α-titanium
functional: DFT (PBEsol)
density of states within about 0.2 eV of the Fermi energy: 1.068 states/eV per atom
Fermi-surface average of v_F: 2.742 10⁵ m/s
Hill-averaged shear modulus G_H: 45.08 GPa
Young's modulus E in the Hill approximation: 120.1 GPa
C11: 179.1 GPa
C12: 92.80 GPa
experiment: shear modulus 46 GPa (ultrasonic pulse-echo), Young's modulus 110 GPa (approximate), C11 162 GPa (hexagonal, single crystal, 298 K), C12 92 GPa (α, hexagonal close-packed, single crystal, 298 K, adiabatic)

TiWMoNi in F-43m
functional: DFT (PBE)
density of states within about 0.2 eV of the Fermi energy: 1.279 states/eV per atom
Fermi-surface average of v_F: 2.681 10⁵ m/s

α-tin in Fd-3m, +1% uniaxial strain parallel to [111]
functional: DFT (r2SCAN)
density of states within about 0.2 eV of the Fermi energy: 0.034 states/eV per atom
energy difference ΔE with respect to the unstrained lattice: 0.847 meV atom⁻¹
σ (uniaxial, tension positive): 0.745 GPa

YRu2Si2 in I4/mmm
functional: LAK
density of states within about 0.2 eV of the Fermi energy: 0.461 states/eV per atom

CoCuAg₂ in Fm-3m
functional: PW91
density of states within about 0.2 eV of the Fermi energy: 1.474 states/eV per atom
Fermi-surface average of v_F: 1.977 10⁵ m/s
spin polarization ratio near the Fermi energy: -79.40 %
highest spin moment of any atom: 1.561 Bohr magnetons

MgCu₂Ge in Fm-3m
functional: DFT (LDA)
density of states within about 0.2 eV of the Fermi energy: 0.245 states/eV per atom
Fermi-surface average of v_F: 7.664 10⁵ m/s

MoVN₂ in P-6m2, lattice parameters set to NbVN₂ values
functional: DFT (r2SCAN)
density of states within about 0.2 eV of the Fermi energy: 0.445 states/eV per atom
Fermi-surface average of v_F: 3.458 10⁵ m/s
Drude plasma energy ħω_p averaged over directions: 4.154 eV
Drude ħω_p (ab-plane component): 5.016 eV
ω_p ∥ c: 1.197 eV
orientationally averaged ρλ figure of merit: 12.04 10⁻¹⁶ Ω m²

half-Heusler NbCoSb
functional: DFT (PBEsol)
density of states within about 0.2 eV of the Fermi energy: 1.533 states/eV per atom
Fermi-surface average of v_F: 2.082 10⁵ m/s
Hill-averaged shear modulus G_H: 66.33 GPa
Young's modulus E in the Hill approximation: 176.6 GPa
C11: 293.3 GPa
C12: 115.2 GPa

aluminum
functional: WC
density of states within about 0.2 eV of the Fermi energy: 0.407 states/eV per atom
Drude plasma energy ħω_p averaged over directions: 12.51 eV
orientationally averaged ρλ figure of merit: 4.963 10⁻¹⁶ Ω m²
experiment: plasma energy 14.76 eV (Drude parameter), product of resistivity and mean free path 7.6 10⁻¹⁶ Ω m² (single crystal, by Fuchs' model, residual resistivity against thickness)

Ti₂NbTaN₄ in Cmmm
functional: AM05
density of states within about 0.2 eV of the Fermi energy: 0.422 states/eV per atom

TaW₂ in I4/mmm
functional: DFT (r2SCAN)
density of states within about 0.2 eV of the Fermi energy: 0.381 states/eV per atom
Fermi-surface average of v_F: 7.883 10⁵ m/s
Drude plasma energy ħω_p averaged over directions: 6.589 eV
Drude ħω_p (ab-plane component): 6.802 eV
ω_p ∥ c: 6.141 eV
orientationally averaged ρλ figure of merit: 10.20 10⁻¹⁶ Ω m²

NaTl-type LiZn in Fd-3m
functional: WC
density of states within about 0.2 eV of the Fermi energy: 0.305 states/eV per atom
Fermi-surface average of v_F: 10.12 10⁵ m/s

NaSnSi in P4/nmm, lattice parameters set to NaAlSi values
functional: DFT (PBEsol)
density of states within about 0.2 eV of the Fermi energy: 0.415 states/eV per atom
Drude plasma energy ħω_p averaged over directions: 5.495 eV
Drude ħω_p (ab-plane component): 6.100 eV
ω_p ∥ c: 4.018 eV
orientationally averaged ρλ figure of merit: 13.26 10⁻¹⁶ Ω m²
basal-plane ρλ: 11.17 10⁻¹⁶ Ω m²

yttrium disilicide in P6/mmm
functional: DFT (LDA)
density of states within about 0.2 eV of the Fermi energy: 0.603 states/eV per atom

Ta₃Au in Pm-3n, lattice parameters set to Zr₃Au values
functional: DFT (PBEsol)
density of states within about 0.2 eV of the Fermi energy: 1.556 states/eV per atom

molybdenum
functional: DFT (r2SCAN)
density of states within about 0.2 eV of the Fermi energy: 0.570 states/eV per atom
Fermi-surface average of v_F: 8.322 10⁵ m/s

TiHfC₂ in P4/mmm
functional: DFT (LDA)
density of states within about 0.2 eV of the Fermi energy: 0.153 states/eV per atom
Fermi-surface average of v_F: 5.249 10⁵ m/s
Drude plasma energy ħω_p averaged over directions: 3.487 eV
Drude ħω_p (ab-plane component): 3.466 eV
ω_p ∥ c: 3.528 eV
orientationally averaged ρλ figure of merit: 25.00 10⁻¹⁶ Ω m²

nickeline (NiAs) in P63/mmc
functional: WC
density of states within about 0.2 eV of the Fermi energy: 0.559 states/eV per atom
Fermi-surface average of v_F: 5.790 10⁵ m/s

rhombohedral Sb in R-3m, +0.5% uniaxial strain along [1-100]
functional: DFT (PBEsol)
remark: doubtful
density of states within about 0.2 eV of the Fermi energy: 0.081 states/eV per atom
Drude plasma energy ħω_p averaged over directions: 2.473 eV
orientationally averaged ρλ figure of merit: 75.73 10⁻¹⁶ Ω m²

rock-salt hafnium monocarbide, under uniaxial strain of +3% in the [001] direction, other dimensions fixed
functional: DFT (PBE)
density of states within about 0.2 eV of the Fermi energy: 0.143 states/eV per atom
Drude plasma energy ħω_p averaged over directions: 3.535 eV
Drude ħω_p (ab-plane component): 3.523 eV
ω_p ∥ c: 3.560 eV
orientationally averaged ρλ figure of merit: 27.60 10⁻¹⁶ Ω m²
basal-plane ρλ: 28.02 10⁻¹⁶ Ω m²

NiAs-type SnCu in P63/mmc, -1% uniaxial strain along [0001]
functional: PW91
density of states within about 0.2 eV of the Fermi energy: 0.336 states/eV per atom
Fermi-surface average of v_F: 11.81 10⁵ m/s
energy difference ΔE with respect to the unstrained lattice: 0.930 meV atom⁻¹
σ (uniaxial, tension positive): -1.389 GPa

SrPb in Cmcm, lattice parameters set to SrSn values
functional: DFT (PBEsol)
density of states within about 0.2 eV of the Fermi energy: 0.464 states/eV per atom

HfRuPdSi₂ in I-4m2
functional: revPBE
density of states within about 0.2 eV of the Fermi energy: 0.430 states/eV per atom

HfZrCSi in P4/mmm
functional: DFT (PBEsol)
density of states within about 0.2 eV of the Fermi energy: 0.190 states/eV per atom
Fermi-surface average of v_F: 4.240 10⁵ m/s
Hill-averaged shear modulus G_H: 94.63 GPa
Young's modulus E in the Hill approximation: 237.3 GPa
C11: 286.5 GPa
C12: 141.0 GPa